Simulation summary

trigonal lithium niobate, -1.6% strain applied along the [0001] axis by DFT-PBEsol (remark: without LO-TO splitting) -> top zone-centre optical mode 881 cm^-1; vs experiment: unstrained LiNbO3 (R-3): highest zone-centre phonon = 738 cm⁻¹ (powder, Raman scattering)
cassiterite (tin dioxide), (110) in-plane biaxial strain of -1% by DFT-PBEsol (remark: without LO-TO splitting) -> top zone-centre optical mode 758 cm^-1; vs experiment: unstrained SnO2 (rutile, P42/mnm): highest zone-centre phonon = 779.2 cm⁻¹ (powder, Raman)
zinc-blende SiGe in F-43m by GFN1-xTB (tight binding) -> v_L (polycrystal) 5.958 km/s, transverse elastic wave velocity in the polycrystal 3.283 km/s, θ_D from elastic constants 382.3 K
Pt in Fm-3m by TPSS -> N(E) within ~0.2 eV of E_F 1.817 states/eV per atom, mean carrier speed at the Fermi energy 4.153 10⁵ m/s
niobium phosphide (NbP) in P-6m2 by DFT-PBE -> E_form -1.02 eV atom⁻¹
MoTa in Pm-3m, (111) in-plane biaxial strain of +1.5% by vdW-DF-cx -> N(E) within ~0.2 eV of E_F 0.602 states/eV per atom, mean carrier speed at the Fermi energy 7.842 10⁵ m/s, total energy per atom referenced to zero strain 7.780 meV per atom, mean in-plane normal stress in the tension-positive convention 4.947 GPa
Cu3NiPt2 in P-3m1, (0001) in-plane biaxial strain of -1% by MACE-MPA-0 (machine-learned potential) -> cell volume per atom 13.2 A^3/atom
rutile (titanium dioxide), (001) in-plane biaxial strain of +2.4% by DFT-r2SCAN -> calculated E_gap 2.26 eV; vs experiment: unstrained TiO2 (rutile, P42/mnm): band gap = 3.01 eV
YZrFe4 in F-43m by PET-OMat-S (machine-learned potential) -> E_form -0.15 eV atom⁻¹
Li4SrCS in P-6m2 by SevenNet-l3i5 (machine-learned potential) -> lowest zone-centre optic mode frequency (negative when imaginary) 35.70 cm^-1
ordered SnS1.75Te0.25 in R3m, (0001) in-plane biaxial strain of +2% by DFT (LDA) (remark: doubtful: the gap is so narrow that the bands may be crossed or inverted) -> calculated E_gap 0.14 eV
WO3 in P-421m by DFT (LDA) -> calculated E_gap 0.99 eV; vs experiment: WO3 (phase not stated): band gap = 2.6 eV (direct)
ordered LiCl0.5I0.5 in Amm2, lattice parameters set to In2ClI values by DFT (LDA) -> electron band mass 0.38 m0
ordered Cd0.5Zn0.5S in P-6m2 by DFT-PBE (remark: doubtful: it includes the strain energy of another functional's geometry) -> E_form -0.54 eV atom⁻¹
MgNa2C2O6 in R-3 by DFT (LDA) -> cell volume per atom 10.0 A^3/atom; vs experiment: volume = 10.52 Å³/atom (diffraction)
InTe in Fm-3m, at 4 GPa by DFT (LDA) -> N(E) within ~0.2 eV of E_F 0.388 states/eV per atom
ordered Ta0.2Nb0.8N in Cm by DFT-PBEsol -> cell volume per atom 10.6 A^3/atom
Sn2ZrS6 in P-3m1, 3 GPa by DFT-HSE06 -> calculated E_gap 1.37 eV
SrLi4Te2Br2 in P4/mmm by DFT-PBE (remark: without LO-TO splitting) -> top zone-centre optical mode 419 cm^-1
Ni3Si5As in P3m1 by SevenNet-0 (machine-learned potential) (remark: without LO-TO splitting) -> top zone-centre optical mode 381 cm^-1
LuSbAs in C2, -3% strain applied along the [010] axis by DFT-PBEsol -> lattice constant a 5.792 Å, cell length b 5.467 Å, lattice constant c 17.18 Å, density 9.073 g cm⁻³, average distance from each atom to its closest neighbor 2.739 Å, d_min(As–first shell) 2.636 Å
SnPtS4 in P3m1 by PBE0 -> calculated min. direct gap 2.971 eV
NbCu2KSe4 in Ama2, 1 GPa by SCAN -> electron band mass 1.43 m0
W2NbTaC4 in P2/m by DFT-PBE -> E_form -0.22 eV atom⁻¹